Calculated properties

We ran PBE on a Mg dopant on a vanadium site (Mg_V) in a sheet of VCl3 (25% Mg) (remark: doubtful) and found that its density of states within about 0.4 eV of the Fermi energy is 0.657 states/eV per atom and its spin polarisation near the Fermi level is 100 %.

When Na6Cl5I (Cmmm, no. 65) is calculated with WC, the calculated largest spacing between adjacent energy levels near the Fermi level is 4.512 eV and the calculated HOMO-LUMO gap is 4.512 eV.

We ran SevenNet-0 (machine-learned potential) on Nb3S4 (P63/m) and found that its E_f is -1.10 eV/atom.

When rhombohedral Sb(0001) surface (R-3m, no. 166) (11.0 Å film) is calculated with LDA, the vacuum work function is 4.69 eV. Experimentally, Sb (R-3m) has a work function of 4.7 eV.

When PtSeTe(11-20) surface (P-3m1, no. 164) (5.9 Å film) is calculated with PBE, the vacuum work function is 5.16 eV.

When Sr substituting for Ca in C15 CaNi2 (Fd-3m) (1 in 8) is calculated with PBEsol, the cell parameter a is 7.094 Å, the average of the 16 shortest interatomic distances from the doping site is 3.004 Å and the change in cell volume per atom is 1.015 %.

When PtCu2(11-20) surface (P-3m1, no. 164) (4.0 Å film) is calculated with PBE, the density of states within about 0.2 eV of the Fermi energy is 0.852 states/eV per atom.

We ran HSE06 on rock salt PbSe(110) surface (Fm-3m, no. 225) (8.8 Å film) and found that its calculated band gap is 1.77 eV. In the lab, bulk PbSe (cubic, Fm-3m) shows a band gap of 0.28 eV.

When a P dopant on a S site (PS) in Hf2SSe3 (P3m1, no. 156) (1 in 4) is calculated with PBE+D3(BJ) (remark: doubtful), the ΔE_sub is 2.38 eV.

When a Se dopant on a S site (SeS) in AuCu3OS (R3m, no. 160) (1 in 4) is calculated with HSE06, the calculated largest spacing between adjacent energy levels near the Fermi level is 2.404 eV and the calculated HOMO-LUMO gap is 2.404 eV.

When GeSnO4(010) surface (Cmmm, no. 65) (6.6 Å film) is calculated with LDA (remark: doubtful: it includes the strain energy of another functional's geometry), the surface energy σ is 1.23 J m⁻².

When rock salt TaC is calculated with AM05, the volume per atom is 10.9 Å^3/atom. In the lab, TaC (Fm-3m) shows a volume of 11.04 Å³/atom (diffraction).